Benchmark for Li2PtAl (F-43m)

Volume. Calculations give 13.47 Å³/atom with r²SCAN+rVV10, 13.59 Å³/atom with PET-MAD-S 1.6 (machine-learned potential), 13.93 Å³/atom with optPBE-vdW, 14.37 Å³/atom with BLYP, 13.56 Å³/atom with OFR2, 13.45 Å³/atom with GGA-PBEsol, 13.14 Å³/atom with DFT-LDA, 13.52 Å³/atom with r²SCAN+SOC, 13.72 Å³/atom with rev-vdW-DF2, 13.58 Å³/atom with r²SCAN, 13.85 Å³/atom with GGA-PBE, 13.55 Å³/atom with HSE, 13.44 Å³/atom with PET-OMAD-S (machine-learned potential) and 13.8 Å³/atom with PET-OMat-S (machine-learned potential). Experiment gives 13.47 Å³/atom (diffraction).

Lattice constant a. Calculations give 5.993 Å with GGA-PBEsol and 6.014 Å with r²SCAN. In the lab it is 5.996 Å (diffraction).